Computed values

Formula  Symmetry  lab value  Method  Remark  Result
FeB-type TiSi  Pnma  a = 6.55, b = 3.64, c = 4.99 Å (published cell of synthetic TiSi, on the paper's own axes), density 4.21 g/cm³ (X-ray)  r2SCAN  -  cell length a 6.509 Å; cell parameter along the b axis 3.636 Å; c-axis lattice parameter 4.993 Å; mass density 4.270 g/cc; average distance from each atom to its closest neighbor 2.477 Å; average nearest-neighbor distance around Si (CN = 9) 2.569 Å
ZrMnCoSn  F-43m  -  r2SCAN  doubtful: a missing or small moment may come from starting with too little spin, or none  cell length a 6.232 Å